DFT results

Crystal & Symmetry & Method & Bulk modulus [GPa] & measured \\
\hline
Y2MnO4(AsO4) & I-4m2 & DFT (r2SCAN) & 138 & - \\
TaGa2Sr2SbO10 & P2/c, No. 13 & DFT (r2SCAN) & 117 & - \\
potassium strontium vanadate (KSrVO4) & P212121, No. 19 & r²SCAN+rVV10 & 67 & - \\
NaSn4Se5 & I4/m & r²SCAN+rVV10 & 51 & - \\
Hf2MnAl3 & R-3m & DFT (r2SCAN) & 121 & - \\
GaNaGe2O6 pyroxene & - & DFT (r2SCAN) & 99 & - \\
TaCuAl & Amm2 & DFT (r2SCAN) & 184 & - \\
Sn4TcSc & I4/mcm, No. 140 & DFT (r2SCAN) & 94 & - \\
Bi3Th2Ca & Immm, No. 71 & r²SCAN+rVV10 & 61 & - \\
wurtzite-derived Mg2SbN3 & - & DFT (r2SCAN) & 125 & - \\
ordered Cd0.2Zn0.8S & I-4, No. 82 & DFT (r2SCAN) & 74 & - \\
Sc6As3Se2 & C2/m, No. 12 & DFT (r2SCAN) & 77 & - \\
IrSc3Si3 & C2/m, No. 12 & DFT (r2SCAN) & 128 & - \\
PbGeS2 & Pmc21, No. 26 & r²SCAN+rVV10 & 42 & - \\
TiWB & Cmcm & DFT (r2SCAN) & 251 & - \\
Cd2Ge2Sb3P & C2, No. 5 & r²SCAN+rVV10 & 54 & - \\
lanthanum platinum borocarbide (LaPt2B2C) & I4/mmm, No. 139 & DFT (r2SCAN) & 202 & - \\
Co9Ge4H2 & Fmm2 & DFT (r2SCAN) & 153 & - \\
YCa5O6 & C2/m, No. 12 & DFT (r2SCAN) & 123 & - \\
Mn3Rb2Br8 & R-3m, No. 166 & r²SCAN+U+rVV10 & 20 & - \\
Zn4AuY & P-6m2, No. 187 & DFT (r2SCAN) & 102 & - \\
chalcopyrite ZnGeSb2 & - & DFT-PBEsol & 52 & - \\
zincblende cobalt(II) oxide & - & r²SCAN+U & 144 & CoO (Fm-3m): bulk modulus = 190.5 GPa (298 K) \\
AlB2-type scandium diboride & - & DFT (r2SCAN) & 196 & bulk modulus = 196 GPa (powder, high-pressure X-ray diffraction) \\